Computed values

Calculations on AlSF (No. 156) with DD-PBE0 yield a calculated band gap of 7.02 eV.
With DFT-HSE06, we obtain for In<sub>3</sub>Mg<sub>2</sub>Ca<sub>3</sub>(010) (No. 71) (12.3 Å film) a calculated band gap of 0.00 eV.
Experimentally, bulk Al2Pt (Fm-3m) has a band gap of 0 eV (a metal, no gap). With BEEF-vdW, we obtain for fluorite-type Al<sub>2</sub>Pt(311) (7.1 Å film) a calculated band gap of 0.00 eV.
With DFT-HSE06, we obtain for InHg<sub>2</sub>AgS<sub>4</sub> (No. 8) a calculated band gap of 0.68 eV.
With DFT-HSE06, we obtain for the (11-20) surface of CaAlAsO (P63mc) (9.7 Å film) a calculated band gap of 2.90 eV.
With DFT-r2SCAN, we obtain for GaCu<sub>2</sub>CaGe(010) (No. 44) (12.2 Å film) a calculated band gap of 0.00 eV.
With DFT-HSE06, we obtain for YSc2InN4 (Imma) a calculated band gap of 1.88 eV.
Calculations on Al<sub>2</sub>Rh (No. 225) with DFT-HSE06 yield a calculated band gap of 0.00 eV.
Calculations on Au<sub>6</sub>Pd<sub>2</sub>Hf (No. 12) with DFT-PBEsol yield a calculated band gap of 0.00 eV.
With DFT-PBEsol, we obtain for B<sub>4</sub>CO<sub>4</sub>(110) (No. 82) (4.0 Å film) a calculated band gap of 3.54 eV.
With DFT-HSE06, we obtain for ordered Ta<sub>3</sub>W<sub>0.5</sub>Mo<sub>0.5</sub>(100) (No. 139) (6.9 Å film) a calculated band gap of 0.00 eV.
When bulk EuH2 (Pnma) is measured, the band gap is 1.85 eV (optical absorption). Calculations on the (001) surface of EuH2 (Pnma) (10.4 Å film) with DFT-HSE06 yield a calculated band gap of 1.38 eV.
Calculations on RbF2 (I4/mmm) with DFT-HSE06 yield a calculated band gap of 0.00 eV.
Calculations on the (010) surface of Y2ScIn3Se6 (C2/m) (18.0 Å film) with DFT-PBEsol yield a calculated band gap of 0.35 eV.
Calculations on a sheet of NbSeSI2 (P-1) (2 layers) with optB88-vdW yield a calculated band gap of 1.43 eV.
With DFT-r2SCAN, we obtain for Al<sub>5</sub>N<sub>2</sub>PSb<sub>2</sub> (No. 44) a calculated band gap of 0.00 eV.